Calculated properties

In the lab, SrCO3 (Pnma) shows a volume of 12.95 Å³/atom (diffraction). When strontianite (SrCO3) (Pnma) is calculated with r²SCAN0, the volume per atom is 13 Å³ per atom.
When Mo3Sb7 (Im-3m) is calculated with r²SCAN+D3, the volume per atom is 22 Å³ per atom.
Experiment gives Tl3CuNb2Se12 (P21/c) a volume of 26.09 Å³/atom (175 K, diffraction). We ran BEEF-vdW on the thallium copper niobium selenide Tl3CuNb2Se12 (P2_1/c) and found that its volume per atom is 30 Å³ per atom.
In the lab, LiI (Fm-3m) shows a volume of 27.00 Å³/atom (diffraction). When rock salt LiI is calculated with vdW-DF-cx, the volume per atom is 26 Å³ per atom.
When La3CuO2S3 (Pnma) is measured, the volume is 19.20 Å³/atom (diffraction). When La3CuO2S3 (Pnma) is calculated with vdW-DF3-opt2, the volume per atom is 19 Å³ per atom.
Measurements on SiP (Cmc21) find a volume of 20.64 Å³/atom (293 K, diffraction). When o-SiP is calculated with HSEsol, the volume per atom is 21 Å³ per atom.
When ZrNi (Cmcm) is measured, the volume is 16.65 Å³/atom (diffraction). We ran DFT (r2SCAN) on B33 ZrNi (Cmcm) and found that its volume per atom is 17 Å³ per atom.
Experiment gives BaSnS2 (P21/c) a volume of 28.57 Å³/atom (diffraction). We ran hybrid DFT (HSE06) on BaSnS2 (P21/c) and found that its volume per atom is 30 Å³ per atom.
In the lab, Mo3Ga (Pm-3n) shows a volume of 15.11 Å³/atom (300 K, diffraction). We ran DFT (r2SCAN) on A15 Mo3Ga and found that its volume per atom is 15 Å³ per atom.
When defect chalcopyrite ZnGa2S4 is calculated with revPBE, the volume per atom is 22 Å³ per atom.
When CaZrO3 (Pnma) is measured, the volume is 12.87 Å³/atom (diffraction). We ran vdW-DF3-opt2 on orthorhombic CaZrO3 and found that its volume per atom is 13 Å³ per atom.
As measured, As4S3 (Pnma) has a volume of 26.08 Å³/atom (diffraction). When dimorphite (As4S3) is calculated with DFT (PBE), the volume per atom is 35 Å³ per atom.